MgZnO2 (space group P3m1), -1.5% biaxial strain in the (0001) plane / HSE06 hybrid DFT (remark: doubtful: it includes the strain energy of another functional's geometry) / energy relative to the unstrained cell -1.300 meV/atom
TiHfCN (space group P3m1) / GGA-PBE / volume 11 Å³/atom
BiCdK (space group P4/nmm) / SevenNet-0 (machine-learned potential) / bulk modulus 13 GPa
HfS3, 2D form / GGA-PBE / electron affinity 4.9 eV
WTiAg2O6 (space group R3) / GGA-PBE (remark: doubtful) / hole mass (harmonic mean over directions) 1.869 m_e
PbVO2S (space group P4/mmm), at 6 GPa / GGA-PBE / net magnetic moment 0.2 μB/atom
LaScCu2O4 (space group C2/m) / SevenNet-0 (machine-learned potential) (remark: without LO-TO splitting) / highest zone-center phonon frequency 670 cm-1
Zn2Sn2C3 (space group R3m) / GGA-PBE (remark: doubtful: it includes the strain energy of another functional's geometry) / formation energy 0.9 eV/atom
Fe7Ru (space group P-6m2), at 4 GPa / LDA+SOC / density of states within about 0.2 eV of the Fermi level 1.055 states/eV per atom
Ga2CaAs2 (space group R-3m), [11-20] axis strained uniaxially by +2% / PBE+D3(BJ) (remark: without LO-TO splitting) / highest zone-center phonon frequency 279 cm-1
In4GeO8 (space group C2/m) / GGA-PBEsol / mean electron effective mass 0.20 m_e
SnCdPSb (space group R3m) / PET-OMAD-S (machine-learned potential) / volume 30 Å³/atom
W2Li2O7 (space group P-1), biaxially strained by +1% in the (001) plane / r2SCAN meta-GGA / lattice constant a 5.124 Å / lattice constant b 7.114 Å / lattice constant c 8.289 Å / density 5.941 g/cm³ / mean distance to the nearest neighbour 1.836 Å / shortest distance from O to its first shell of neighbours 1.741 Å; vs measured: W2Li2O7 (P-1): a = 5.056, b = 7.05, c = 8.29 Å (single crystal, single-crystal X-ray diffraction, on the paper's own axes)
wurtzite GaAs (space group P63mc), biaxially strained by -3% in the (0001) plane / GGA-PBE / volume 23 Å³/atom; vs measured: unstrained GaAs (F-43m): volume = 22.59 Å³/atom (diffraction)
AlInYP3 (space group I4mm) / GGA-PBEsol / density 4.548 g/cm³ / mean distance to the nearest neighbour 2.577 Å / lattice constant a 3.834 Å / lattice constant c 16.07 Å / mean distance from the P site to its first shell of neighbours 2.660 Å
ZnMg (space group P63/mmc), [0001] axis strained uniaxially by +1.2% / GGA-PBE / lattice constant a 5.283 Å / lattice constant c 9.091 Å / density 4.066 g/cm³ / mean distance to the nearest neighbour 2.782 Å / shortest distance from Zn to its first shell of neighbours 2.569 Å / longest distance from Zn to its first shell of neighbours 2.761 Å